{"compound": "monoclinic Ge₂Sb₂Te₅", "space_group": "Cm", "system": "+3% strain applied along the [001] axis", "method": "LAK", "remark": "doubtful: the gap is so narrow that the bands may be crossed or inverted", "calculated minimum direct energy gap [eV]": 0.105, "expt.": "unstrained Ge2Sb2Te5 (alloy, P-3m1): optical gap 0.5 eV (optical absorption edge)"}
{"compound": "Na3ZnYSe4", "space_group": "P-43m", "method": "r²SCAN", "calculated minimum direct energy gap [eV]": 2.267}
{"compound": "monoclinic WMo₃S₆Se₂", "space_group": "Pm", "system": "-0.5% strain applied along the [010] axis", "method": "GLLB-SC", "calculated minimum direct energy gap [eV]": 1.813}
{"compound": "cubic ZrPtGe", "space_group": "F4̄3m", "method": "HSE", "calculated minimum direct energy gap [eV]": 2.485}
{"compound": "orthorhombic RbNa₅S₆", "space_group": "Amm2", "system": "biaxially strained by -1.5% in the (010) plane", "method": "WC", "calculated minimum direct energy gap [eV]": 1.575}
{"compound": "trigonal ScAl₂N₃", "space_group": "P3m1", "system": "cell parameters taken from GaAl₂N₃", "method": "SCAN", "calculated minimum direct energy gap [eV]": 3.563}
{"compound": "tetragonal Na₄BN₂Cl", "space_group": "P4/mmm", "system": "cell parameters taken from Cu₄BN₂Cl", "method": "GGA-PBE", "calculated minimum direct energy gap [eV]": 0.493}
{"compound": "B1 CsCl", "system": "(001) plane strained biaxially by +2%, remaining dimensions unchanged", "method": "GW (G0W0@PBE)", "calculated minimum direct energy gap [eV]": 7.527, "expt.": "unstrained CsCl (Pm-3m): band gap 8.3 eV"}
{"compound": "monoclinic Zn₂GaSc₃O₈", "space_group": "Cm", "system": "cell parameters taken from Zn₂GaAl₃O₈", "method": "GGA-PBEsol", "calculated minimum direct energy gap [eV]": 3.016}
{"compound": "monoclinic In₆Se₇", "space_group": "P2₁/m", "method": "HSE", "remark": "doubtful: the step to a band edge, which was taken from another method's bands, may not hold here", "calculated minimum direct energy gap [eV]": 0.554, "expt.": "smallest direct gap 0.77 eV (300 K, microthermoreflectance)"}
{"compound": "rhombohedral ordered Ga₁.₅Al₀.₅O₃", "space_group": "R3", "system": "+2.4% strain applied along the [11̄00] axis", "method": "HSE06@PBE", "calculated minimum direct energy gap [eV]": 5.030, "expt.": "Ga1.5Al0.5O3 (alloy, monoclinic beta, C2/m): band gap 5.15 eV (film, XPS energy loss onset)"}
{"compound": "trigonal ordered MgS₀.₅Te₀.₅", "space_group": "P3m1", "method": "DFT-LDA", "calculated minimum direct energy gap [eV]": 1.421}
{"compound": "tetragonal TlAl₂CAs", "space_group": "P4mm", "system": "(001) plane strained biaxially by +3%, remaining dimensions unchanged", "method": "DFT-LDA", "remark": "doubtful: the gap is so narrow that the bands may be crossed or inverted", "calculated minimum direct energy gap [eV]": 0.707}
{"compound": "B1 NaH", "system": "uniaxially strained by +2.4% along [001], zero transverse strain", "method": "PBE+D3(BJ)", "calculated minimum direct energy gap [eV]": 4.716}
{"compound": "w-BN", "space_group": "P63mc", "system": "+1.5% biaxial strain in the (10-10) plane", "method": "GW (G0W0@PBE)", "calculated minimum direct energy gap [eV]": 10.03, "expt.": "BN (hexagonal layered, P63/mmc): smallest direct gap 6.36 eV (film, 300 K, photocurrent excitation spectroscopy)"}
{"compound": "baddeleyite (ZrO₂)", "system": "+2% strain applied along the [001] axis", "method": "HSE06@PBE", "calculated minimum direct energy gap [eV]": 5.664, "expt.": "unstrained ZrO2 (monoclinic, P21/c): smallest direct gap 5.3 eV (electron energy loss spectroscopy)"}
{"compound": "monoclinic PbMg₅S₃Se₃", "space_group": "Cm", "system": "under an applied pressure of 2 GPa", "method": "WC", "calculated minimum direct energy gap [eV]": 2.422}
{"compound": "orthorhombic Ta₂O₅", "space_group": "Pmm2", "system": "biaxially strained by +3% in the (001) plane", "method": "HSE06@PBE", "calculated minimum direct energy gap [eV]": 4.168, "expt.": "unstrained Ta2O5 (Amm2): band gap 4.0 eV (powder, diffuse reflectance)"}
{"compound": "monoclinic BaTi₂O₅", "space_group": "C2", "system": "(100) plane strained biaxially by -3.6%, remaining dimensions unchanged", "method": "PBE0", "calculated minimum direct energy gap [eV]": 4.674}
{"compound": "orthorhombic AgCuO", "space_group": "Cmcm", "system": "biaxially strained by -1.5% in the (100) plane", "method": "GGA-PBEsol", "calculated minimum direct energy gap [eV]": 0.961}
{"compound": "monoclinic RbNaH₂O₂", "space_group": "Pm", "system": "biaxially strained by +2% in the (001) plane", "method": "r²SCAN", "calculated minimum direct energy gap [eV]": 3.122}
{"compound": "trigonal HfSnSSe₃", "space_group": "P3m1", "method": "r2SCAN+D3(BJ)", "calculated minimum direct energy gap [eV]": 1.647}
{"compound": "CuAu-ordered In₀.₅Ga₀.₅P", "method": "r²SCAN", "calculated minimum direct energy gap [eV]": 1.359, "expt.": "In0.5Ga0.5P (alloy, F-43m): band gap 1.9 eV (295 K)"}
{"compound": "tetragonal Sr₂Hf₂O₅Te", "space_group": "I422", "system": "under an applied pressure of 6 GPa", "method": "HSE06@PBE", "calculated minimum direct energy gap [eV]": 2.901}
{"compound": "TiO₂(B)", "method": "GW (G0W0@PBE)", "calculated minimum direct energy gap [eV]": 4.663, "expt.": "TiO2 (anatase, I41/amd): smallest direct gap 3.5 eV"}
{"compound": "InY2AlN4", "space_group": "P3m1", "system": "-0.5% biaxial strain in the (0001) plane", "method": "DFT-LDA", "calculated minimum direct energy gap [eV]": 1.281}
{"compound": "cubic Sr₂HfPbO₆", "space_group": "Fm3̄m", "system": "under an applied pressure of 4.5 GPa", "method": "PBE0@PBE", "calculated minimum direct energy gap [eV]": 5.357}
{"compound": "wurtzite CdTe", "space_group": "P63mc", "method": "r²SCAN", "calculated minimum direct energy gap [eV]": 1.194, "expt.": "CdTe (P63mc): band gap 1.47 eV (film, UV-Vis absorption)"}
{"compound": "orthorhombic CrO₃", "space_group": "Ama2", "system": "+1.5% strain applied along the [001] axis", "method": "r²SCAN", "calculated minimum direct energy gap [eV]": 2.179, "expt.": "unstrained CrO3 (Ama2): band gap 2.0 eV"}
{"compound": "cubic SrTiO₃", "space_group": "Pm3̄m", "system": "under an applied pressure of 20 GPa", "method": "GW (G0W0@PBE)", "calculated minimum direct energy gap [eV]": 3.850, "expt.": "SrTiO3 (cubic perovskite, Pm-3m) at ambient pressure: smallest direct gap 3.75 eV"}
{"compound": "AuSi2N3", "space_group": "Cmc21", "system": "+2.4% biaxial strain in the (100) plane, other dimensions held", "method": "DFT-LDA", "calculated minimum direct energy gap [eV]": 1.807}
{"compound": "orthorhombic ordered Ge₀.₂₅Si₀.₇₅O₂", "space_group": "Pmmm", "method": "HSE06@PBE", "calculated minimum direct energy gap [eV]": 5.979}